[HSE06] CaPtPb₂O₆ (Cmmm, orthorhombic), P = 2.5 GPa: volume = 13.6 Å³/atom
[r²SCAN] Sc3CoAl3Ge2 (P-62m): volume = 16.8 Å³/atom
[PBEsol] AgHg₂InSe₄ (I4̄2m, tetragonal): volume = 28.1 Å³/atom
[PET-OMAD-S (machine-learned potential)] CsCuO2 (Cmcm): volume = 21.3 Å³/atom; vs expt.: volume 21.59 Å³/atom (diffraction)
[PET-OMAD-S (machine-learned potential)] Nb6InBi (Pm-3): volume = 18.5 Å³/atom
[HSE06] A15 Ti₃Pt, -1% isotropic strain within the (111) plane: volume = 15.6 Å³/atom; vs expt.: unstrained Ti3Pt (Pm-3n): volume 15.91 Å³/atom (diffraction)
[rVV10] Mn₂AsPSe₈ (P1̄, triclinic): volume = 22.3 Å³/atom
[HSE06] HfNbMo₃ (R3m, rhombohedral): volume = 16.8 Å³/atom
[SOGGA11] Pb₂SrS₃ (Immm, orthorhombic): volume = 26.8 Å³/atom
[PET-OMAD-S (machine-learned potential)] In₂B₅P₃As₄ (R3m, rhombohedral): volume = 16.0 Å³/atom
[r²SCAN] Cu2GeSSe2 (Cmc21): volume = 20.4 Å³/atom
[PBEsol] Ca2Cu2SiGe (P-6m2): volume = 19.6 Å³/atom
[SOGGA] Cd₄BeSeTe₄ (I4̄m2, tetragonal): volume = 30.0 Å³/atom
[HSE06] La₂B (R3̄m, rhombohedral): volume = 31.6 Å³/atom
[LDA+U] Au₃VS₃Se (R3m, rhombohedral): volume = 24.0 Å³/atom
[LDA] TiMoN (Imma, orthorhombic): volume = 11.6 Å³/atom
[HSE06+D3(BJ)] RuNO2F6 (Cmmm): volume = 13.9 Å³/atom
[PET-OMat-S (machine-learned potential)] tin diselenide (I4̄2d, tetragonal), uniaxially strained by -3% along [110]: volume = 33.8 Å³/atom; vs expt.: unstrained SnSe2 (P-3m1): volume 25.64 Å³/atom (diffraction)
[HSE06] HgTe (P3221), -1% biaxial strain in the (11-20) plane: volume = 32.6 Å³/atom; vs expt.: unstrained HgTe (F-43m): volume 33.50 Å³/atom (diffraction)
[rVV10] Te₂Se (P6₃mc, hexagonal), uniaxially strained by +1% along [11̄00]: volume = 31.5 Å³/atom
[TPSS] HfPt₂Ni (I4/mmm, tetragonal): volume = 15.1 Å³/atom
[MACE-MPA-0 (machine-learned potential)] Hf2MoAu (Fm-3m): volume = 18.4 Å³/atom
[PBEsol] K₂SCl₄IBr (I4, tetragonal): volume = 28.3 Å³/atom
[rev-vdW-DF2] WGeSi (I4mm): volume = 14.6 Å³/atom
[HSE06] MnGa4 (Im-3m), at 4 GPa: volume = 17.2 Å³/atom
[HSE06] Nb₂MnVPt₄ (Cmmm, orthorhombic): volume = 15.4 Å³/atom
[MACE-MPA-0+D3(BJ) (machine-learned potential)] KBa₂SbO (P4/mmm, tetragonal): volume = 30.4 Å³/atom
[HSE06] Sr₄Ga₂Al (R3̄m, rhombohedral): volume = 34.3 Å³/atom
[PBEsol] AuIn₂Ag₂Sb (R3̄m, rhombohedral): volume = 23.0 Å³/atom
[PET-OMAD-S (machine-learned potential)] Mg₃ZrTi₂N₆ (C2/m, monoclinic): volume = 10.2 Å³/atom
[BEEF-vdW] Ag₂Al (Cm, monoclinic): volume = 17.5 Å³/atom
[SevenNet-0 (machine-learned potential)] Ti₄CuAg (Cmmm, orthorhombic): volume = 16.4 Å³/atom